Calculated properties

| compound | space group | system | theory | remark | result | measured |
|---|---|---|---|---|---|---|
| CuGaPCl | I2_12_12_1, orthorhombic | (001) plane strained biaxially by -1.5%, remaining dimensions unchanged | PET-OMAD-S (machine-learned potential) | - | energy relative to the unstrained cell 3.712 meV/atom; mean in-plane stress, positive in tension -1.969 GPa | - |
| La2Ag4ZnGa | R-3m, rhombohedral | - | LDA | - | density of states within about 0.2 eV of the Fermi level 0.528 states/eV per atom | - |
| ThTc2Si2 | I4/mmm | +0.8% biaxial strain in the (001) plane | r2SCAN+SOC | doubtful | energy relative to the unstrained cell 0.516 meV/atom | - |
| epsilon-Ti2N | P42/mnm | - | GGA-PBEsol | - | volume 12.0 Å³ per atom | volume = 12.37 Å³/atom (diffraction) |
| ordered W0.25Mo0.75S0.5Te1.5 | Imm2, orthorhombic | - | GGA-PBE | - | mean electron effective mass 0.49 electron masses | - |
| ScGe2SbTe5 | P3m1, trigonal | (0001) plane strained biaxially by +0.5% | rev-vdW-DF2 | - | calculated band gap 0.40 eV | - |
| AgCrSeTe | R3m, rhombohedral | at 4 GPa | GGA-PBEsol | - | density 6.943 g/cm³; mean distance to the nearest neighbour 2.464 Å; shortest distance from Ag to its first shell of neighbours 2.585 Å; change in volume -16.39 % | - |
| PbTiO3 | Amm2 | - | HSE06 | - | calculated band gap 3.36 eV | - |
| SbB2As3 | P-6m2, hexagonal | (0001) plane strained biaxially by -1% | PBE+D3(BJ) | doubtful: the k-mesh, or the interpolation on it, may be too coarse | mean distance to the nearest neighbour 2.189 Å; shortest distance from Sb to its first shell of neighbours 2.632 Å; longest distance from Sb to its first shell of neighbours 2.632 Å | - |
| Al12As9SbP2 | Pm, monoclinic | (010) plane strained biaxially by -1.2% | GGA-PBE | - | longest distance from P to its first shell of neighbours 2.417 Å; strain normal to the (010) plane 0.741 % | - |
| SmSI-type hafnium chloronitride | - | (0001) plane strained biaxially by +1% | PBE+D3(BJ) | - | calculated band gap 2.19 eV | unstrained HfNCl (β, R-3m): band gap = 3.5 eV (indirect, approximate) |
| KNaVNbO6 | Pmmm | on the lattice of KNaTaNbO6 | SevenNet-l3i5 (machine-learned potential) | - | lowest optical phonon at the zone centre (negative if imaginary) -554.4 cm⁻¹ | - |
| low quartz (silicon dioxide) | - | (0001) plane strained biaxially by +1.6%, remaining dimensions unchanged | LDA | - | calculated band gap 5.83 eV | unstrained SiO2 (hexagonal, P3121): band gap = 8.9 eV (direct) |
| InGa2N3 | Cm, monoclinic | - | GGA-PBEsol | - | shortest distance from In to its first shell of neighbours 2.090 Å; longest distance from In to its first shell of neighbours 2.146 Å | - |
| La4Y2O9 | R3, rhombohedral | (0001) plane strained biaxially by -1% | MACE-MPA-0 (machine-learned potential) | - | lowest optical phonon at the zone centre (negative if imaginary) 82.18 cm⁻¹ | - |
| BaSr2Ti3O9 | P-3m1, trigonal | - | HSE06 | - | calculated smallest direct gap 3.416 eV | - |
| ScIn3O6 | R3 | - | LDA | doubtful | hole mass (harmonic mean over directions) 1.937 m_e | - |
| Sc3InN4 | C2/m | - | GGA-PBE | - | lowest optical phonon at the zone centre (negative if imaginary) 128.8 cm⁻¹; mean electronic relative permittivity 9.675; long-wavelength refractive index (mean over directions) 3.111 | - |
| LaYTi2S6 | Fm-3m, cubic | - | r²SCAN | - | density of states within about 0.2 eV of the Fermi level 0.407 states/eV per atom | - |
| SbCo2GaO6 | R3, rhombohedral | - | PBE+U | - | net magnetic moment 0.00 μB per atom | - |
| zinc blende boron nitride | - | at 1.5 GPa | GGA-PBE | - | mean electronic relative permittivity 4.610; long-wavelength refractive index (mean over directions) 2.147; birefringence (extraordinary less ordinary index) 0.000 | BN (cubic, F-43m) at ambient pressure: electronic permittivity = 4.5 (300 K); BN (hexagonal layered (hBN), P63/mmc) at ambient pressure: size of the birefringence = 0.9 (single crystal, at 250 nm, optically negative, imaging spectroscopic ellipsometry); BN (zincblende, F-43m) at ambient pressure: refractive index = 2.117 (visible range) |
| ordered Mg0.2Zn0.8S0.8Se0.2 | R3m, rhombohedral | under uniaxial strain of +4.5% in the [0001] direction, other dimensions fixed | GGA-PBEsol | - | mean electron effective mass 0.14 electron masses | - |
| Mg14ZnSb | P-6m2, hexagonal | - | GGA-PBEsol | - | calculated band gap 0.00 eV | - |
| delafossite copper indium oxide | R-3m, rhombohedral | (0001) plane strained biaxially by -1% | revPBE | - | volume 14.6 Å³ per atom | unstrained CuInO2 (R-3m): volume = 13.60 Å³/atom (diffraction) |
| VZrSe4 | P-6m2, hexagonal | - | vdW-DF2 | doubtful: it includes the strain energy of another functional's geometry | formation energy -0.85 eV per atom | - |
| ordered CsSnCl1.5Br1.5 | Pmm2, orthorhombic | (001) plane strained biaxially by -1.2% | r²SCAN | - | hole mass (harmonic mean over directions) 0.110 m_e; energy relative to the unstrained cell 1.068 meV/atom; mean in-plane stress, positive in tension -0.386 GPa | - |
| double perovskite Ba2LuSbO6 | - | - | GGA-PBE | - | volume 15.0 Å³ per atom | - |
| NaMnO2 (sodium manganese(III) oxide) | C2/m, monoclinic | same cell size and shape as NaNiO2 | GGA-PBE | - | shear modulus (Hill average) 75.09 GPa; Young's modulus (Hill average) 191.4 GPa; Poisson's ratio (Hill average) 0.274; longitudinal speed of sound in a polycrystal 7.361 km/s; transverse speed of sound in a polycrystal 4.106 km/s; elastic Debye temperature 626.6 K | - |
| Sb2Te3 (antimony tritelluride) | - | nanosheet | GGA-PBE | - | electron affinity 4.33 eV | - |
| KHg4As3 | P4/mmm, tetragonal | - | GGA-PBEsol | - | density of states within about 0.2 eV of the Fermi level 0.273 states/eV per atom | - |
| TiTa | P4/mmm, tetragonal | - | GGA-PBE | - | calculated band gap 0.00 eV | - |
| Nb3V3As2 | R32, rhombohedral | -0.8% [11-20] uniaxial strain | GGA-PBE | - | lattice constant a 7.009 Å; lattice constant c 8.591 Å; density 7.965 g/cm³; mean distance to the nearest neighbour 2.535 Å; shortest distance from As to its first shell of neighbours 2.719 Å; longest distance from As to its first shell of neighbours 2.813 Å | - |